compound	space group	case	experiment	theory	remark	result
Mn2GeBr6	C2/m, no. 12	substitutional Cr on the Mn site (CrMn), 1 of 8 replaced	-	r²SCAN+rVV10	-	unit-cell edge length a 16.76 Å; b-axis length 3.891 Å; c 7.774 Å; average of the 6 shortest interatomic distances from the doping site 2.680 Å; relative variation of the volume per atom 0.027 %
GaB5P6	P3m1, no. 156	substitutional O on the P site (OP) (site 2 of 6), 16.7% O doping	-	DFT (r2SCAN)	-	unit-cell edge length a 3.255 Å; c 15.99 Å; average of the 3 shortest interatomic distances from the doping site 1.918 Å; relative variation of the volume per atom -5.283 %
Mn2IrCo2PtAl2	P-4m2, no. 115	substitutional Fe on the Co site (FeCo) (site 1 of 2), 1 of 8 replaced	-	DFT-PBEsol	-	unit-cell edge length a 4.150 Å; c 5.867 Å; average of the 8 shortest interatomic distances from the doping site 2.527 Å; relative variation of the volume per atom -0.191 %
ilmenite nickel titanate	R-3, no. 148	substitutional Pd on the Ni site (PdNi), 1 of 8 replaced	-	DFT (r2SCAN)	not the ground state	unit-cell edge length a 5.047 Å; c 13.82 Å; average of the 6 shortest interatomic distances from the doping site 2.173 Å; relative variation of the volume per atom 1.615 %
lanthanum yttrium sulfide (LaYS3)	P2_1/m, no. 11	-	-	hybrid DFT (HSE06)	-	unit-cell edge length a 7.900 Å; b-axis length 4.006 Å; c 7.939 Å; mass density 4.298 g/cm³; mean nearest-neighbour distance 2.723 Å; lattice parameter β (conventional cell) 94.83 °
gallium nitride (GaN)	-	substitutional Ni on the Ga site (NiGa), 1 of 18 replaced	-	DFT (r2SCAN)	-	unit-cell edge length a 3.181 Å; c 5.181 Å; average of the 4 shortest interatomic distances from the doping site 1.944 Å; relative variation of the volume per atom -0.160 %
sodium triniobate (NaNb3O8)	Ibam, no. 72	-	a = 7.324, b = 10.31, c = 7.043 Å (diffraction, on the paper's own axes)	DFT (r2SCAN)	-	unit-cell edge length a 7.344 Å; b-axis length 10.27 Å; c 7.091 Å
Cs3ReO4	Imm2, no. 44	substitutional F on the O site (FO) (5-fold site), 1 of 16 replaced	-	hybrid DFT (HSE06)	-	unit-cell edge length a 6.657 Å; b-axis length 9.667 Å; c 6.340 Å; avg. dopant–NN distance 2.298 Å; relative variation of the volume per atom 0.002 %
Ba2GeTe2F2	P-4m2, no. 115	substitutional As on the Te site (AsTe), 1 of 8 replaced	-	DFT (r2SCAN)	-	unit-cell edge length a 4.480 Å; c 10.00 Å; average of the 2 shortest interatomic distances from the doping site 2.509 Å; relative variation of the volume per atom -2.346 %
Ag4Sn2Se5	C2/m, no. 12	substitutional Ga on the Sn site (GaSn), 1 of 6 replaced	-	DFT (r2SCAN)	-	unit-cell edge length a 7.212 Å; b-axis length 4.165 Å; c 18.39 Å; average of the 6 shortest interatomic distances from the doping site 2.719 Å; relative variation of the volume per atom -1.513 %
H2Cd2SO6	C2/c, no. 15	substitutional Sb on the Cd site (SbCd), 12.5% Sb doping	-	DFT (r2SCAN)	-	unit-cell edge length a 11.55 Å; b-axis length 7.879 Å; c 6.541 Å; average of the 8 shortest interatomic distances from the doping site 2.422 Å; relative variation of the volume per atom 2.665 %
Cd3Se2Te	P31m, no. 157	substitutional Ga on the Cd site (GaCd) (next to 4 Se), 1 of 18 replaced	-	DFT (r2SCAN)	-	unit-cell edge length a 7.690 Å; c 7.236 Å; average of the 4 shortest interatomic distances from the doping site 2.570 Å; relative variation of the volume per atom -0.223 %